DFT results

hcp cobalt metal (P63/mmc), +1.2% (0001) biaxial strain by PBEsol => V/N 10.5 A^3/atom; vs expt.: unstrained Co (P63/mmc): volume 11.07 Å³/atom (diffraction)
GaBP2 (P-4m2) by PET-OMat-S (machine-learned potential) => bulk modulus K 110 GPa
LaRu2P2 (I4/mmm) by BLYP => density of states N(E) averaged over approximately EF ± 0.2 eV 0.628 states/eV per atom
PbHgSe2 (P3m1) by PET-OMAD-S (machine-learned potential) => ΔEf -0.23 eV per atom
NbAg (P4/mmm), -1.5% (001) biaxial strain by optB88-vdW => calculated bandgap energy 0.00 eV
Mo5Ge3 (P63/mcm) by r2SCAN => V/N 15.2 A^3/atom
YSi2NbO8 (I-4), -2.4% (001) biaxial strain by AM05 => calculated direct gap Eg,dir 2.939 eV
K4CrPtF12 (R-3m) by HSE06 => max. atomic spin moment ms 1.730 μB